{"compound": "4H-ZnS", "space_group": "P63mc", "system": "-1% uniaxial strain along [0001]", "method": "BEEF-vdW", "cell volume per atom [Å³/atom]": 20, "observed": "unstrained ZnS (4-layer polytype, P63mc): volume = 19.81 Å³/atom (diffraction)"}
{"compound": "ordered Cs₀.₅Na₀.₅InSi", "space_group": "P4mm", "method": "HSEsol", "cell volume per atom [Å³/atom]": 30}
{"compound": "Li3LuAs2", "space_group": "C2/m", "method": "r2SCAN meta-GGA", "cell volume per atom [Å³/atom]": 17}
{"compound": "Sn₂As₂STe₄", "space_group": "P-3m1", "method": "rVV10", "cell volume per atom [Å³/atom]": 30}
{"compound": "Cd₂NiRh", "space_group": "P4/mmm", "method": "MACE-MPA-0 (machine-learned potential)", "remark": "doubtful: it relaxed to a cell whose proportions differ from the given one's by over 8%", "cell volume per atom [Å³/atom]": 16}
{"compound": "CuLu₃O₆", "space_group": "P-1", "method": "HSE06 hybrid DFT", "cell volume per atom [Å³/atom]": 12}
{"compound": "InPd₃", "space_group": "Pm-3m", "system": "uniaxial [110] strain of +1.6%", "method": "HSE06 hybrid DFT", "cell volume per atom [Å³/atom]": 16}
{"compound": "Ga₂Sb", "space_group": "P6₃/mmc", "system": "uniaxial [0001] strain of +1.2%", "method": "HSE06 hybrid DFT", "cell volume per atom [Å³/atom]": 22}
{"compound": "In₃PdSr₂", "space_group": "Cm", "method": "PET-OMat-S (machine-learned potential)", "cell volume per atom [Å³/atom]": 28}
{"compound": "Sc₂Se₃", "space_group": "C2/m", "method": "DFT (PBEsol)", "cell volume per atom [Å³/atom]": 23}
{"compound": "Rb₃SbSe₄", "space_group": "I-43m", "method": "BEEF-vdW", "cell volume per atom [Å³/atom]": 39}
{"compound": "ordered Sn₀.₁₂₅Si₀.₃₇₅Ge₀.₅", "space_group": "P3m1", "method": "DFT (PBEsol)", "cell volume per atom [Å³/atom]": 23}
{"compound": "CdS", "space_group": "P3₁21", "method": "Stillinger-Weber (force field)", "remark": "doubtful", "cell volume per atom [Å³/atom]": 24, "observed": "CdS (F-43m): volume = 24.81 Å³/atom (diffraction)"}
{"compound": "Zn2SeTe", "space_group": "P3m1", "system": "at 2 GPa", "method": "DFT (PBEsol)", "cell volume per atom [Å³/atom]": 24}
{"compound": "InYCO", "space_group": "R-3m", "method": "r2SCAN meta-GGA", "cell volume per atom [Å³/atom]": 16}
{"compound": "Pd₅ScAs", "space_group": "P4/mmm", "method": "HSE06 hybrid DFT", "cell volume per atom [Å³/atom]": 16}
{"compound": "TeO3", "space_group": "R-3c", "system": "-2% biaxial strain in the (0001) plane", "method": "DFT (PBEsol)", "cell volume per atom [Å³/atom]": 11, "observed": "unstrained TeO3 (R-3c): volume = 11.35 Å³/atom (diffraction)"}
{"compound": "HfZr5N2", "space_group": "C2", "method": "HSE12s", "cell volume per atom [Å³/atom]": 18}
{"compound": "cubic VCsF₃", "method": "HISS", "cell volume per atom [Å³/atom]": 16}
{"compound": "ordered AlP₀.₄As₀.₄Sb₀.₂", "space_group": "R3m", "method": "DFT (PBEsol)", "cell volume per atom [Å³/atom]": 23}
{"compound": "ZnAs2", "space_group": "I4122", "method": "PET-OMAD-S (machine-learned potential)", "cell volume per atom [Å³/atom]": 21, "observed": "ZnAs2 (P21/c): volume = 23.29 Å³/atom (diffraction)"}
{"compound": "CuPd₂Mg₆", "space_group": "P-3m1", "method": "PET-MAD-S 1.6 (machine-learned potential)", "cell volume per atom [Å³/atom]": 17}
{"compound": "MgLaScPt2", "space_group": "F222", "method": "HSE12s", "cell volume per atom [Å³/atom]": 22}
{"compound": "Rh₂Re", "space_group": "Cmcm", "system": "-2% equibiaxial strain in (010)", "method": "HSE06 hybrid DFT", "cell volume per atom [Å³/atom]": 13}
{"compound": "LuNi", "space_group": "Pm-3m", "method": "PET-OMat-S (machine-learned potential)", "cell volume per atom [Å³/atom]": 18}
{"compound": "Si₂CN₄", "space_group": "Aea2", "system": "-1% equibiaxial strain in (001)", "method": "r2SCAN+D4", "cell volume per atom [Å³/atom]": 13}
{"compound": "W3Cr", "space_group": "Cmmm", "method": "SevenNet-l3i5 (machine-learned potential)", "cell volume per atom [Å³/atom]": 15}
{"compound": "PdMnFe₆B₄", "space_group": "Amm2", "method": "HSE06 hybrid DFT", "cell volume per atom [Å³/atom]": 10}
{"compound": "B2 IrAl", "space_group": "Pm-3m", "method": "r2SCAN meta-GGA", "cell volume per atom [Å³/atom]": 13}
{"compound": "NaO", "space_group": "C2/m", "method": "MACE-MPA-0 (machine-learned potential)", "cell volume per atom [Å³/atom]": 15, "observed": "NaO (P-62m): volume = 12.48 Å³/atom (diffraction)"}
{"compound": "ordered Ga₀.₅Al₀.₅Sb", "space_group": "R3m", "method": "vdW-DF-cx", "cell volume per atom [Å³/atom]": 30}
{"compound": "AgRbCsSb", "space_group": "Ama2", "system": "+1.5% equibiaxial strain in (001)", "method": "DFT (PBEsol)", "cell volume per atom [Å³/atom]": 39}